formula, symmetry, system, method, remark, result, expt.
RuS2, P42/mnm, -, PBEsol, -, atomic volume 16.9 Å3/atom, RuS2 (Pa-3): volume = 14.72 Å³/atom (diffraction)
ordered Mg0.5Cd0.5S, Cm, -, PBEsol, -, atomic volume 23.6 Å3/atom, -
PbCoS2, P4/nmm, -, r²SCAN, -, formation energy from the elements -0.44 eV per atom, -
IrGeTe4, P2/m, fixed IrSnTe4 cell, rVV10, -, K_0 37 GPa, -
PbHgTe2, C2/m, -0.8% (010) biaxial strain, r²SCAN, -, calculated energy gap 0.00 eV, -
MgCdGe2As4, C2, "ordered, space group C2", HSE06, -, calculated energy gap 0.97 eV, -
Sc2CdGeO5, P3m1, -, rev-vdW-DF2, -, formation energy from the elements -2.42 eV per atom, -
Ni9GaGe2, I4/mmm, "ordered, space group I4/mmm, 67% unlike pairs", r²SCAN, -, formation energy from the elements -0.27 eV per atom, -
Sc3CP, Cmcm, -, PET-OMAD-S (machine-learned potential), -, polycrystalline shear modulus in the Voigt-Reuss-Hill approximation 76.26 GPa; Young's modulus E in the Hill approximation 184.5 GPa; ν (Hill average) 0.210; longitudinal wave speed c_L in a polycrystal 7.517 km s⁻¹; shear sound speed (polycrystalline) 4.557 km s⁻¹; Debye temperature from elastic wave velocities 594.0 K, -
V3FeAl2C2, P3m1, +2% (0001) biaxial strain, PBEsol, -, electronic DOS in a window of about ±0.2 eV centered on the Fermi energy 0.526 states/eV per atom; degree of spin polarisation around E_F -17.50 %; maximum atom-resolved spin moment 1.424 μB; strain-induced change in total energy 9.117 meV per atom; average in-plane stress (tensile positive) 6.333 GPa, -
Li2CrBr5, Cm, -, MACE-MPA-0 (machine-learned potential), -, atomic volume 29.1 Å3/atom, -
Ag2CuAlTe4, I-4, -, PBEsol, -, calculated energy gap 0.00 eV, -
Hg6S4SeTe, P3m1, -, PBEsol, -, atomic volume 27.6 Å3/atom, -
Sn7Ge6Si, R3m, -, r²SCAN, -, atomic volume 28.6 Å3/atom, -
La5RuSe4, I4/m, -, rMS-RPBEl, -, electronic DOS in a window of about ±0.2 eV centered on the Fermi energy 0.861 states/eV per atom, -
Al7PAs2Sb4, R3m, -, r²SCAN, -, reciprocal of the direction-averaged inverse hole effective mass 0.287 m₀, -
ScInCS, P2/m, uniaxial strain ε = +0.5% along [001], r²SCAN, -, atomic volume 16.2 Å3/atom, -
La5InSe4, I4/m, uniaxial strain ε = -1% along [110], PBEsol, -, electronic DOS in a window of about ±0.2 eV centered on the Fermi energy 0.485 states/eV per atom; strain-induced change in total energy 0.736 meV per atom; uniaxial normal stress (compression negative) -0.796 GPa, -
C8H12S4, P-1, under an applied pressure of 1.5 GPa, HSE06+D3, -, calculated min. direct gap 2.617 eV, -
Cd2GeO4, I4/mmm, -, LAK, -, strong-absorption onset (α = 10 μm⁻¹) 3.373 eV; optical reflectance for 589 nm light 13.96 %; refractive index at 589 nm 2.193; extinction coefficient k at 589 nm 0.001; refractive index at 193 nm 2.023; extinction coefficient k at 193 nm 0.476, -
Al5B2P2As5, R3m, +1% (0001) biaxial strain, r²SCAN, -, atomic volume 19.9 Å3/atom, -
WC-type TaN, -, -, HSE06, -, electronic DOS in a window of about ±0.2 eV centered on the Fermi energy 0.022 states/eV per atom, -
SrPtAl2, P2_1/m, -, OFR2, doubtful: it includes the strain energy of another functional's geometry, formation energy from the elements -0.84 eV per atom, -
Sc3GaAl4N8, Cm, -2% (010) biaxial strain, r²SCAN, -, strain-induced change in total energy 8.846 meV per atom; average in-plane stress (tensile positive) -5.621 GPa, -